Simulation summary

crystal & symmetry & measured & theory & result \\
\hline
PbS & Cmcm & PbS (Fm-3m): formation enthalpy -100.4 kJ/mol, or -0.5203 eV/atom (298 K) & r2SCANh & heat of formation -0.65 eV per atom \\
BeCr$_{2}$O$_{4}$ & Fd$\bar{3}$m, cubic & - & r2SCAN+U & rigidity modulus 126 GPa; elastic modulus (E) 315 GPa \\
CaAlZrF$_{9}$ & P1, triclinic & - & HSE06 & theoretical smallest direct band-gap energy E$_{g}$,dir 8.51 eV; volumetric mass density 2.85 g/cm^3; decomposition energy (negative if stable) 66 meV/atom \\
CaAlGeH & R$\bar{3}$m, rhombohedral & - & r2SCAN+rVV10 & total magnetic moment per atom 0.00 μB/atom \\
BiCuPd2O6 & Cmmm & - & r2SCAN+rVV10 & K$_{0}$ 188 GPa \\
K2Fe2O5 & C2/m & - & r²SCAN & maximum local magnetic moment 2.69 μB; magnetic polarization J 0.00 T; energy of the lowest non-ferromagnetic order relative to the ferromagnetic state -177 meV per magnetic atom \\
LiFe$_{5}$O$_{8}$ & P6$_{3}$mc, hexagonal & LiFe5O8 (P4332): volume 10.32 Å³/atom (diffraction) & r2SCAN+U & V/N 10.3 Å³ per atom \\
Tl$_{2}$Ag$_{3}$InTe$_{4}$ & P4$_{2}$/mcm, tetragonal & - & r2SCAN+rVV10 & total magnetic moment per atom 0.00 μB/atom \\